Computed values

Hf2AgNi in Amm2 by MS0 (remark: doubtful: it includes the strain energy of another functional's geometry) → formation energy -0.16 eV atom⁻¹
Zn$_2$SnPbSb$_4$ in I$\bar{4}$, no. 82 by PBEsol → lowest ω$_{opt}$(Γ) (< 0 if imaginary) 37.51 1/cm
Nb$_2$Ni$_4$Al$_3$Ge$_3$ in I4/mmm, no. 139, 5 GPa by MACE-MPA-0 (machine-learned potential) (remark: without LO-TO splitting) → highest optical phonon frequency at Γ 324 1/cm
VRuSi in I4mm, no. 107 by HSE06 → N(E) within ~0.2 eV of E$_F$ 0.457 states/eV per atom, average Fermi velocity 4.590 10⁵ m/s
Al3B2P3Sb2 in R3m, on the lattice of Al3B2P3As2 by r2SCAN (remark: doubtful: the result may have an error that comes from the set-up or the analysis) → average Sb-site bond length (first coordination sphere) 2.296 Å
Ti$_3$MoAl$_2$ in P4/mmm, no. 123 by PBEsol (remark: doubtful) → c-axis resistivity–mean free path product 26.46 10⁻¹⁶ Ω m²
BaZrSi$_2$O$_7$ in C2, no. 5, at the lattice parameters of SrZrSi$_2$O$_7$ by PBE0 → calculated energy band gap 7.03 eV
RbCl$_2$F in P4/mmm, no. 123 by HSE06 (remark: without LO-TO splitting) → highest optical phonon frequency at Γ 497 1/cm
Cd$_3$Zn$_3$SeTe$_5$ in P3m1, no. 156, 0.5 GPa by PBEsol → atomic volume 29.7 Å³ per atom
Li2ClI in I-42d by GW (G0W0 from r2SCAN) → calculated direct gap E$_g$,dir 6.986 eV
LaMnSbO$_6$ in P312, no. 149, under biaxial strain of -3% in the (10$\bar{1}$0) plane by PBEsol → atomic volume 12.6 Å³ per atom
VW$_3$ in Fm$\bar{3}$m, no. 225 by PBEsol → calculated energy band gap 0.00 eV
LaAgPt$_2$Al$_2$ in Cccm, no. 66 by PET-OMAD-S (machine-learned potential) (remark: without LO-TO splitting) → highest optical phonon frequency at Γ 369 1/cm
TiTaRuAl$_5$ in P4/mmm, no. 123 by PBEsol → N(E) within ~0.2 eV of E$_F$ 0.664 states/eV per atom, shear modulus (VRH average) 72.64 GPa, modulus of elasticity (Hill average) 186.6 GPa, C$_{11}$ 203.9 GPa, C$_{12}$ 146.3 GPa, C$_{13}$ 92.60 GPa
InB$_3$P$_2$As$_2$ in Amm2, no. 38 by HSE06 (remark: without LO-TO splitting) → highest optical phonon frequency at Γ 721 1/cm
kesterite Ag$_2$ZnSnS$_4$ by HISS → atomic volume 23.0 Å³ per atom
In$_3$AlP$_2$As$_2$ in Amm2, no. 38, uniaxial [001] strain of +1% by r2SCAN → lowest ω$_{opt}$(Γ) (< 0 if imaginary) 47.39 1/cm
Cs$_2$PdH$_4$ in P4$_2$/mnm, no. 136, uniaxial [001] strain of +1.2% by B3PW91 → calculated direct gap E$_g$,dir 4.607 eV
MgHgSiGeAs$_4$ in I$\bar{4}$, no. 82 by AM05 → effective mass of electrons 0.03 mₑ
LaZrCo$_2$Ga$_2$ in P$\bar{3}$m1, no. 164 by LDA → N(E) within ~0.2 eV of E$_F$ 0.823 states/eV per atom
PbSnSSe in P2/m, no. 10, under biaxial strain of +0.8% in the (010) plane by r2SCAN → lowest ω$_{opt}$(Γ) (< 0 if imaginary) -93.61 1/cm
cubic BAs by r2SCAN → atomic volume 13.7 Å³ per atom [experiment: volume 13.63 Å³/atom (diffraction)]
RbBrF2 in P63/mmc by r2SCAN+D3(BJ) → static dielectric constant κ 5.0
LaBiTiAlO$_6$ in R3, no. 146 by PBEsol → lowest ω$_{opt}$(Γ) (< 0 if imaginary) 84.66 1/cm
Ba$_2$PdH$_4$ in I4/mmm, no. 139 by r2SCAN → lowest ω$_{opt}$(Γ) (< 0 if imaginary) 70.06 1/cm
CuK$_{4}$O$_{2}$RbS in P4/mmm, tetragonal by MACE-MPA-0 (machine-learned potential) (remark: without LO-TO splitting) → highest optical phonon frequency at Γ 624 1/cm
La2SeS3 in Imm2 by r2SCAN → static dielectric constant κ 15.0
SnZnSeTe in P6$_3$mc, no. 186 by vdW-DF → lowest ω$_{opt}$(Γ) (< 0 if imaginary) 11.12 1/cm
Cs$_3$CuF$_6$ in P$\bar{1}$, no. 2, 2 GPa by HISS → highest spin magnetic moment among all atomic sites 1.355 Bohr magnetons
V$_3$Mo$_3$Ge$_2$ in R32, no. 155 by MACE-MPA-0 (machine-learned potential) → lowest ω$_{opt}$(Γ) (< 0 if imaginary) 96.55 1/cm
Heusler FeCo2Ge in Fm-3m by HISS → total magnetic moment per atom 1.50 μB per atom [experiment: net moment 1.44 μB/atom]
ZrGe in Fm-3m by HSE06 → N(E) within ~0.2 eV of E$_F$ 0.176 states/eV per atom, average Fermi velocity 6.139 10⁵ m/s